Calculated properties

LDA run on wurtzite InAs [P63mc] finished: average volume per atom = 27.3 Å³ per atom [observed: InAs (F-43m): volume 27.79 Å³/atom (diffraction)]
PET-OMat-S (machine-learned potential) run on ordered Sr0.5Ca0.5H2 [Pmn21, no. 31] finished: incompressibility = 41 GPa
PBE run on CoZnTe2 [P3m1], +0.75% biaxial strain in the (11-20) plane finished: cell parameter a = 4.238 angstrom, cell parameter along the c axis = 7.059 angstrom, ρ = 5.782 g cm⁻³, ⟨d_NN⟩ = 2.581 angstrom, shortest center-to-vertex distance in the Zn coordination polyhedron = 2.645 angstrom, distance from Zn to its farthest first-shell neighbor = 2.689 angstrom
GW (G0W0 from PBE) run on MgGeN2 [P3m1], +0.5% biaxial strain in the (0001) plane finished: calculated smallest direct gap = 1.217 eV [observed: MgGeN2 (Pna21): band gap 4.28 eV (film, optical transmittance)]
PBEsol run on Ti6VSiC4 [P-6m2, no. 187], +1% equibiaxial strain in (10-10) finished: net magnetic moment μ = 0.05 Bohr magnetons per atom
PBE run on FeSe, sheet, uniaxially strained by +1% along a shortest lattice vector (remark: doubtful) finished: lowest Γ-point phonon frequency excluding acoustic modes (imaginary reported as negative) = 142.7 cm⁻¹
rigid-ion Morse (force field) run on ordered Zr0.5Ti0.5O2 [P2/c, no. 13] finished: lowest Γ-point phonon frequency excluding acoustic modes (imaginary reported as negative) = 157.2 cm⁻¹
PET-MAD-S 1.6 (machine-learned potential) run on ordered Sn0.5Si0.5O2 [Cmmm, no. 65] (remark: without LO-TO splitting) finished: maximum zone-center phonon frequency (no LO-TO splitting) = 851 cm⁻¹
rev-vdW-DF2 run on Ge2BiSbS5 [R3m, no. 160], uniaxially strained by +1.5% along [1-100] finished: strain energy E_s = 0.888 meV/atom, uniaxial stress (+ tensile, − compressive) = 0.864 GPa
PBEsol+D3(BJ) run on ordered InP0.25As0.75 [Amm2, no. 38] finished: ΔE_f = -0.13 eV per atom
optB88-vdW run on Ga2O3 [R3m] finished: average volume per atom = 10.7 Å³ per atom [observed: Ga2O3 (C2/m): volume 10.44 Å³/atom (273 K, diffraction)]
PBE run on CoAg2Cu [R3m], -1% uniaxial strain along [0001] finished: average volume per atom = 14.7 Å³ per atom